Q: What does WC give for Pb3Ge2Si [P3m1]?
A: The average DOS within approximately ±0.2 eV of the Fermi level is 0.161 states/eV per atom.

Task: estimate the PBE result for Fe5NiO8 [R-3m] (+1% equibiaxial strain in (0001), other strain components zero) (remark: not the ground state).
Answer: average nearest-neighbor distance ⟨d_NN⟩ 1.973 angstrom, shortest bond length from Fe to its first coordination sphere 1.932 angstrom and maximum first-shell bond length around iron 2.079 angstrom

Q: What does PBE give for LaSc2LuO6 [R3]?
A: The m_e* is 1.47 m₀.

Task: estimate the PBE result for Li2Sr2PAs [Pmm2].
Answer: D_calc 3.469 g/cc, average nearest-neighbor distance ⟨d_NN⟩ 2.752 angstrom, unit-cell edge length a 4.307 angstrom, cell parameter along the b axis 4.351 angstrom, unit-cell edge length c 7.534 angstrom and average distance from the Sr site to its 12 nearest neighbors 3.309 angstrom

Q: What does PBE give for wurtzite BeS [P63mc]?
A: The V/N is 15 Å³ per atom.

Q: What does optB88-vdW give for In2GaAl3N6 [Cm] (remark: doubtful: it includes the strain energy of another functional's geometry)?
A: The formation energy per atom is -1.0 eV per atom.

Q: What does PET-OMat-S (machine-learned potential) give for Sn3Si4C5Ge2 [Cm]?
A: The formation energy per atom is 0.4 eV per atom.

Q: What does revPBE give for GeSi11 [P-4m2] (+3.6% biaxial strain in the (001) plane)?
A: The elastic strain energy is 25.55 meV atom⁻¹ and the avg. in-plane stress (+ = tension) is 5.172 GPa.

Q: What does PBEsol give for Ga5AlAs6 [P31m]?
A: The formation energy per atom is -0.3 eV per atom.

Task: estimate the SCAN result for ordered AlSe0.5S0.5 [R3m] (cell parameters taken from Ga2SeS).
Answer: theoretical lowest direct band-gap energy E_dir 2.619 eV

Q: What does PBEsol give for KLaTiO4 [P4/nmm] (-2% biaxial strain in the (001) plane)?
A: The theoretical lowest direct band-gap energy E_dir is 2.579 eV.
In the lab, unstrained KLaTiO4 (P4/nmm) shows a band gap of 4.09 eV (powder).

Q: What does PBEsol give for NaTlO [P63mc]?
A: The theoretical energy band gap is 0.9 eV.

Q: What does GW (G0W0@PBE) give for CaSnO3 [R3m]?
A: The theoretical energy band gap is 3.6 eV.
As measured, CaSnO3 (orthorhombic perovskite) has a band gap of 4.4 eV.

Q: What does r2SCAN give for Sr4In2PN [Amm2] (+2% uniaxial strain parallel to [100]) (remark: doubtful: the average over energy may be far from the value at the Fermi level itself, and can even change the other way)?
A: The average DOS within approximately ±0.2 eV of the Fermi level is 0.468 states/eV per atom.

Q: What does PBEsol give for ordered HgTe0.25Se0.75 [P-43m] (+3% equibiaxial strain in (001), other strain components zero)?
A: The average nearest-neighbor distance ⟨d_NN⟩ is 2.743 angstrom, the shortest bond length from Se to its first coordination sphere is 2.730 angstrom and the maximum first-shell bond length around selenium is 2.732 angstrom.

Task: estimate the PBE+D3(BJ) result for TiSn2Se6 [R-3] (-1% (0001) biaxial strain).
Answer: out-of-plane strain normal to (0001) 1.290 %